First-principles data

Crystal & Symmetry & Theory & Average volume per atom [A^3/atom] & measured \\
\hline
BaCu2O4 & Cmmm, #65 & HSE06+D3 & 15.1 & - \\
ScHfIrPtSb2 & R3m & r²SCAN+rVV10 & 20.9 & - \\
Cd2NiO4 & C2/m, #12 & r²SCAN+U & 12.3 & - \\
BaPTe3 & P2_1/c, #14 & DFT (r2SCAN) & 36.2 & - \\
ThBiSb & Pnma, #62 & r²SCAN+rVV10 & 30.6 & - \\
RuTe2 & Pa-3, #205 & DFT (r2SCAN) & 22.3 & volume 21.75 Å³/atom (diffraction) \\
Sr2Pd9Sb3 & C2/c, #15 & DFT (r2SCAN) & 19.2 & - \\
Ba4La2Zn & I4/mmm, #139 & DFT (r2SCAN) & 48.9 & - \\
CsCu3O2 & P-3m1, #164 & hybrid DFT (HSE06) & 22.6 & volume 21.65 Å³/atom (diffraction) \\
Cu3AgP8 & P1, #1 & DFT (r2SCAN) & 16.8 & - \\
Sc2NbN3 & I4/mmm, #139 & DFT (r2SCAN) & 11.0 & - \\
Mg2Ti3O8 & P4_332, #212 & PBE0 & 11.4 & - \\
NiTa2O6 & Pbcn & r²SCAN+U & 11.2 & NiTa2O6 (P42/mnm): volume 11.33 Å³/atom (diffraction) \\
Hf3Ti2GeO12 & I4_1/a, #88 & DFT (r2SCAN) & 10.5 & - \\
LiGa7N7H & P3m1, #156 & hybrid DFT (HSE06) & 11.4 & - \\
Ag3Ge2Si3P6 & I-43m, #217 & DFT (r2SCAN) & 19.0 & - \\
CsTlCu2O2 & Pmmn & r²SCAN+U & 22.5 & - \\
HfTaCP & P-6m2, #187 & DFT (PBEsol) & 13.9 & - \\
Mo3Re & Pm-3n, #223 & DFT (r2SCAN) & 15.6 & - \\
Rb3CuTiS4 & C222_1, #20 & hybrid DFT (HSE06) & 30.7 & - \\
LuPtSn & P-62m & DFT (r2SCAN) & 20.8 & - \\
HgZn4Te5 & R3m, #160 & HSE06+D3 & 28.7 & - \\
Ba4AgHgSnSb & P4/mmm & r²SCAN+rVV10 & 35.9 & - \\
Sb3O3(BO3) & P-1, #2 & hybrid DFT (HSE06) & 21.0 & - \\